Simulation summary

formula	symmetry	measured	method	remark	result
zirconium(IV) silicate (ZrSiO4)	F-43m	ZrSiO4 (zircon, tetragonal, I41/amd): highest zone-centre phonon 1008 cm⁻¹ (Raman spectroscopy)	DFT-PBEsol	without LO-TO splitting	maximum zone-center phonon frequency (no LO-TO splitting) 1049 1/cm
bismuth monophosphide (BiP)	P6_3mc	-	DFT-PBE	-	heat of formation 0.19 eV/atom